[r2SCAN + spin-orbit coupling] C12H11Br2NO2 in P-1: r2SCAN Eg w/ SOC = 2.22 eV
[r2SCAN + spin-orbit coupling] Tl2PbGeS4 in P21/c: r2SCAN Eg w/ SOC = 1.77 eV
[r2SCAN + spin-orbit coupling] Ba3V4S13 in C2/c: r2SCAN Eg w/ SOC = 1.25 eV
[r2SCAN + spin-orbit coupling] BaSi2O5 in Pnma: r2SCAN Eg w/ SOC = 5.49 eV
[r2SCAN + spin-orbit coupling] Rb4PbO3 in Pbca: r2SCAN Eg w/ SOC = 2.65 eV
[r2SCAN + spin-orbit coupling] K2BeH4 in Pnma: r2SCAN Eg w/ SOC = 5.29 eV
[r2SCAN + spin-orbit coupling] Rb3KCdCl6 in R-3c: r2SCAN Eg w/ SOC = 4.82 eV
[r2SCAN + spin-orbit coupling] Cs2TiPo3O12 in R-3m: r2SCAN Eg w/ SOC = 0.69 eV
[r2SCAN + spin-orbit coupling] C8H20ClCrNO3 in C2: r2SCAN Eg w/ SOC = 3.33 eV
[r2SCAN + spin-orbit coupling] Na3YIn2O6 in C2/m: r2SCAN Eg w/ SOC = 3.18 eV
[r2SCAN + spin-orbit coupling] KMgH3 in Pm-3m: r2SCAN Eg w/ SOC = 3.20 eV
[r2SCAN + spin-orbit coupling] tetragonal SiS2 in I-42d: r2SCAN Eg w/ SOC = 3.53 eV
[r2SCAN + spin-orbit coupling] double perovskite Cs2AgAsBr6: r2SCAN Eg w/ SOC = 0.91 eV
[r2SCAN + spin-orbit coupling] BiCuSe2 in Pnma: r2SCAN Eg w/ SOC = 0.37 eV
[r2SCAN + spin-orbit coupling] MgZn3O4 in Cm: r2SCAN Eg w/ SOC = 1.81 eV [measured: MgZn3O4 (alloy, P63mc): band gap = 3.83 eV (film, optical absorption)]
[r2SCAN + spin-orbit coupling] Rb3TaTe4 in I-43m: r2SCAN Eg w/ SOC = 1.46 eV